DFT results

Crystal, Symmetry, System, Theory, Remark, Result, experiment
trigonal CdZn2Te3, P3m1, "Br atom occupying a Te lattice site (site 1 of 6), 1-in-18 replacement", HSE06, -, calculated width of the largest electronic gap close to EF 1.324 eV; calculated HOMO-LUMO energy gap ΔEHL 0.000 eV, -
β-BiFeO3 (001) surface, Pnma, film 8.1 angstroms in thickness, r²SCAN, not the ground state, net magnetization 1.0 μ_B/atom, -
hexagonal Co (0001) surface, P6/mmm, film 11.2 angstroms in thickness, r²SCAN, -, net magnetization 1.8 μ_B/atom, -
monoclinic TiGa2F8 (010) surface, C2/m, film 3.4 angstroms in thickness, r²SCAN, -, surface energy per unit area 0.8 J/m2, -
orthorhombic Ti5Te (100) surface, Cmmm, film 8.1 angstroms in thickness, r2SCAN+SOC, -, workfunction 3.9 eV, -
L12 Ni3Fe, Pm-3m, "Na substituting for Ni, 1 in 24", HSE06, -, DOS near EF (about ±0.4 eV) 0.180 states/eV per atom; spin polarization around the Fermi energy 21.83 %; total magnetic moment per cell 46.09 μ_B; largest on-site spin moment 3.501 μ_B, -
ZnWO4, P2/c, "Ga substituting for W, 1 in 4", r2SCAN+rVV10, -, total magnetic moment per cell 3 μ_B; largest on-site spin moment 0.831 μ_B, -
rhombohedral Sc7CBr12, R3, -, r2SCAN-L, -, DOS near EF (about ±0.4 eV) 0.409 states/eV per atom, -
monoclinic Sc2TaC2, C2/c, -, GGA-PBEsol, -, DOS near EF (about ±0.4 eV) 0.438 states/eV per atom; modulus of rigidity (Hill average) 112.6 GPa; Hill Young's modulus EH 270.3 GPa; Voigt-Reuss-Hill Poisson ratio ν_VRH 0.201; aggregate compressional wave velocity VP 6.600 km s⁻¹; transverse sound velocity vt of the polycrystalline aggregate 4.039 km s⁻¹, -
YPt2Ga, P63/mmc, "(11-20) surface, 10.8 Å film", SevenNet-l3i5 (machine-learned potential), -, surface energy per unit area 1.1 J/m2, -
Hf2Mn3Fe, P63/mmc, "(10-10) surface, 4.2 Å film", PBEsol+DMFT, -, largest long-lived d-shell local moment in the paramagnetic state 3.677 μ_B; maximum short-time (τ = 0) d-shell moment 3.797 μ_B, -
ilmenite-type CaSnO3, -, "Mn atom occupying a Sn lattice site, 1-in-6 replacement", HSE06, -, calculated width of the largest electronic gap close to EF 3.938 eV; calculated HOMO-LUMO energy gap ΔEHL 3.938 eV; total magnetic moment per cell 3 μ_B; largest on-site spin moment 2.851 μ_B, "undoped CaSnO3 (R-3): band gap 4.4 eV (powder, optical absorption)"
monoclinic Hg3Zn2Se2Te3 (010) surface, Cm, film 8.7 angstroms in thickness, HSEsol, -, calculated Eg (direct) 1.630 eV, -
tetragonal Ni4Au3, I4/mmm, -, PBEsol+DMFT, -, largest long-lived d-shell local moment in the paramagnetic state 0.416 μ_B; maximum short-time (τ = 0) d-shell moment 1.030 μ_B; m*/m_band 2.724, -
orthorhombic ScSn2Ge, Cmcm, -, PET-MAD-S 1.6 (machine-learned potential), -, cell volume per atom 23 Å^3/atom, -
monoclinic BaCaAg2Zn2, C2/m, "Sr atom occupying a Ca lattice site, 1-in-4 replacement", r²SCAN, -, unit-cell parameter a 8.051 Å; lattice parameter b 4.630 Å; c-axis lattice parameter 8.393 Å; ⟨d⟩ from the doped site to its 12 NNs 3.249 Å; volume change per atom 2.686 %, -